{"compound": "tetragonal Ga₂PSb", "space_group": "P-4m2, No. 115", "method": "PET-OMAD-S (machine-learned potential)", "volume per atom [A^3/atom]": 24.0}
{"compound": "rhombohedral SnGeSi₆", "space_group": "R3m, No. 160", "system": "(0001) biaxial strain, ε = +3.6%", "method": "DFT-r2SCAN", "volume per atom [A^3/atom]": 23.4}
{"compound": "tetragonal La₂RuAlO₆", "space_group": "P4/mmm, No. 123", "system": "under an applied pressure of 4 GPa", "method": "MACE-MPA-0 (machine-learned potential)", "volume per atom [A^3/atom]": 11.7}
{"compound": "hexagonal NdIrAuSi₃", "space_group": "P-6m2, No. 187", "method": "MACE-MPA-0 (machine-learned potential)", "volume per atom [A^3/atom]": 17.7}
{"compound": "trigonal Si₃CGe₂", "space_group": "P3m1, No. 156", "system": "under an applied pressure of 4 GPa", "method": "DFT-PBEsol", "volume per atom [A^3/atom]": 16.8}
{"compound": "tetragonal In₃SbP₂", "space_group": "I-4m2, No. 119", "system": "(110) biaxial strain, ε = -0.5%", "method": "DFT-r2SCAN", "volume per atom [A^3/atom]": 28.6}
{"compound": "monoclinic GeC₅Si₂", "space_group": "Cm, No. 8", "method": "DFT-PBE", "volume per atom [A^3/atom]": 9.6}
{"compound": "monoclinic Mg₂GeSnO₆", "space_group": "Cc, No. 9", "system": "(100) biaxial strain, ε = +1%", "method": "DFT-PBE", "volume per atom [A^3/atom]": 13.4}
{"compound": "tetragonal HfTiO₄", "space_group": "I4₁/a, No. 88", "method": "SevenNet-l3i5 (machine-learned potential)", "volume per atom [A^3/atom]": 10.8}
{"compound": "tetragonal Fe", "space_group": "I4/mmm, No. 139", "method": "DFT-PBE", "volume per atom [A^3/atom]": 10.8, "measured": "Fe (Im-3m): volume 11.73 Å³/atom (diffraction)"}
{"compound": "orthorhombic BaSrTi₂O₆", "space_group": "Amm2, No. 38", "method": "DFT-PBEsol", "volume per atom [A^3/atom]": 12.2}
{"compound": "InAlPSb", "space_group": "P3m1", "system": "-1.6% biaxial strain in the (10-10) plane", "method": "DFT-PBE", "volume per atom [A^3/atom]": 27.4}